DFT results

Compound & Space group & Case & experiment & Functional & Remark & Result \\
\hline
InAlPBi & R3m & under biaxial strain of -4.5% in the (0001) plane & - & DFT-PBE & - & DOS near EF (about ±0.2 eV) 0.076 states/eV per atom \\
Ni3AgIn2 & I4mm & - & - & DFT-r2SCAN & - & DOS near EF (about ±0.2 eV) 0.606 states/eV per atom \\
w-BN & - & +3% [0001] uniaxial strain, lateral dimensions fixed & unstrained BN (hexagonal, AA' stacking, P63/mmc): highest zone-centre phonon = 1366 cm⁻¹ (Raman spectroscopy) & DFT-PBEsol & without LO-TO splitting & top zone-centre optical mode 1093 cm-1 \\
Pb6CdZnSe8 & P2/m & -3% biaxial strain in the (001) plane & - & DFT-PBE & - & a-axis length 7.116 Å; lattice constant b 4.219 Å; unit cell dimension c 14.58 Å; theoretical density 7.900 g/cm3; mean nearest-neighbour (NN) spacing 2.893 Å; shortest Zn–X distance (X in the first shell) 2.578 Å \\
La2NiAlO6 & P4/mmm & - & - & DFT-PBEsol & - & a-axis length 3.789 Å; unit cell dimension c 7.507 Å; theoretical density 7.079 g/cm3; mean nearest-neighbour (NN) spacing 2.036 Å \\
ZnFeSe2 & P-4m2 & on the lattice of MnFeSe2 & - & rev-vdW-DF2 & - & mean nearest-neighbour (NN) spacing 2.456 Å; mean bond length between the Zn site and its 8 nearest neighbours 2.481 Å \\
wurtzite AlAs & P63mc & - & AlAs (F-43m): volume = 22.67 Å³/atom (diffraction) & DFT (LDA) & - & volume per atom 22.5 Å³ per atom \\
ZrTaSi2 & Pmm2 & at 2.5 GPa & - & DFT-r2SCAN & - & DOS near EF (about ±0.4 eV) 0.430 states/eV per atom \\
Au2ZnSnSe4 & Ama2 & - & - & DFT-r2SCAN & - & DOS near EF (about ±0.4 eV) 0.364 states/eV per atom \\
HfZr3N4 & Pm-3m & - & - & DFT-PBEsol & - & volume per atom 11.7 Å³ per atom \\
2H-CuGaO2 & - & under biaxial strain of -0.5% in the (11-20) plane & unstrained CuGaO2 (R-3m): volume = 11.32 Å³/atom (diffraction) & DFT (LDA) & - & volume per atom 10.5 Å³ per atom \\
GaB2Sb2P & Amm2 & - & - & r2SCAN+rVV10 & - & E_f 0.48 eV/atom \\
GaAlN2 & P3m1 & -2.4% biaxial strain in the (11-20) plane, other dimensions held & - & GW (G₀W₀@PBE) & - & calculated minimum direct energy gap 4.264 eV \\
rutile TiO2 & - & - & volume = 10.41 Å³/atom (diffraction) & GFN1-xTB (tight binding) & - & volume per atom 9.3 Å³ per atom \\
CaSnO2 & P4mm & - & - & r2SCAN+rVV10 & - & E_f -2.19 eV/atom \\
WMo3S8 & P-6m2 & - & - & GFN1-xTB (tight binding) & doubtful: it relaxed to a cell whose proportions differ from the given one's by over 8% & volume per atom 17.6 Å³ per atom \\
Sc2InAlN4 & Cmmm & -2% uniaxial strain along [100] & - & DFT-PBE & - & hole effective mass (harmonic mean over directions) 0.302 m₀; strain energy Es 5.231 meV/atom; stress along the uniaxial loading direction (positive for tension) -7.449 GPa \\
alpha-W2C & P-3m1 & - & formation enthalpy = -26.4 kJ/mol, or -0.0912 eV/atom (298 K) & revTPSS & - & E_f -0.01 eV/atom \\
Sr3Ca3Au2ZnHg & Amm2 & +1.2% biaxial strain in the (001) plane & - & PET-OMAD-S (machine-learned potential) & - & strain energy Es 1.282 meV/atom; mean in-plane stress (negative in compression) 0.566 GPa \\
LiNbO3-type MgTiO3 & R3c & - & MgTiO3 (R-3): band gap = 3.7 eV (298 K) & DFT-PBEsol & - & calculated minimum direct energy gap 3.601 eV \\
MgTe & P63mc & - & - & WC & without LO-TO splitting & top zone-centre optical mode 289 cm-1 \\
PbHgS2 & R3m & at 1.5 GPa & - & HSE06@PBE & - & calculated minimum direct energy gap 1.793 eV \\
AgCuCoSn & F-43m & at 10 GPa & - & DFT-r2SCAN & doubtful & maximum spin magnetic moment on a single atom 1.510 Bohr magnetons \\
KBaZrNbO6 & F-43m & +1.6% biaxial strain in the (001) plane & - & DFT (LDA) & - & strain energy Es 8.341 meV/atom; mean in-plane stress (negative in compression) 6.274 GPa \\